DFT results

Crystal	Space group	Case	Theory	Calculated bandgap energy [eV]	measured
marcasite FeS2	No. 58	(001) in-plane biaxial strain of +1.5%	DFT (LDA)	0.75	-
CuPt-ordered Ga2PAs	R3m	on the lattice of Al2PAs	HSEsol	1.54	unstrained Ga2PAs (alloy, F-43m): band gap 2.0 eV (300 K)